Simulation summary

formula, symmetry, system, observed, method, G0W0 ionization potential of the most stable surface [eV], electron affinity from one-shot GW [eV]
TiP2S6, Fdd2, (110) surface, -, band alignment in G0W0 (on r2SCAN's bands), 6.96, 4.49
(0 1 0)-oriented orthorhombic Li₂PbZnO₄ surface, #31, -, -, band alignment in G0W0 (on r2SCAN's bands), 7.40, 4.65
(0001)-oriented beta-zirconium nitride bromide surface, -, -, -, band alignment in G0W0 (on r2SCAN's bands), 7.10, 4.51
(1 0 0)-oriented monoclinic BaSnI₄ surface, #12, -, -, band alignment in G0W0 (on r2SCAN's bands), 7.26, 3.70
SbIO6, P312, (0001) surface, -, band alignment in G0W0 (on r2SCAN's bands), 10.82, 6.06
(1 0 0)-oriented orthorhombic SrOsO₅ surface, #19, -, -, band alignment in G0W0 (on r2SCAN's bands), 7.10, 3.93
(0001)-oriented rhombohedral Tl₂TiTeO₆ surface, #146, -, -, band alignment in G0W0 (on r2SCAN's bands), 5.79, 2.78
(1 1 0)-oriented zincblende zinc oxide surface, -, -, "ZnO (P63mc): ionisation energy 7.3 eV (n-type, photoelectric emission), electron affinity 4.5 eV", band alignment in G0W0 (on r2SCAN's bands), 7.48, 4.72
(0001)-oriented hexagonal KAs₄O₆I surface, #191, -, -, band alignment in G0W0 (on r2SCAN's bands), 7.31, 2.72
Nb2O4BrCl, P-1, (001) surface, -, band alignment in G0W0 (on r2SCAN's bands), 8.73, 5.33
tetragonal scheelite BiVO4, I41/a, (001) surface, -, band alignment in G0W0 (on r2SCAN's bands), 7.95, 4.52
rhombohedral LiBiO₃ (lithium bismuthate), #148, (0001)-oriented surface, -, band alignment in G0W0 (on r2SCAN's bands), 8.29, 5.35
(0 0 1)-oriented monoclinic PtP₂S₆ surface, #5, -, -, band alignment in G0W0 (on r2SCAN's bands), 7.02, 5.07
MgSnI4, P-3m1, (0001) surface, -, band alignment in G0W0 (on r2SCAN's bands), 6.58, 3.32
tetragonal CsPbI₃ (cesium lead triiodide), #123, (1 1 0)-oriented surface, "CsPbI3 (orthorhombic perovskite, Pnma): ionisation energy 6.25 eV (film, UPS with fitted band onset)", band alignment in G0W0 (on r2SCAN's bands), 6.57, 4.17
TlSbO2, I-4, (001) surface, -, band alignment in G0W0 (on r2SCAN's bands), 5.80, 3.46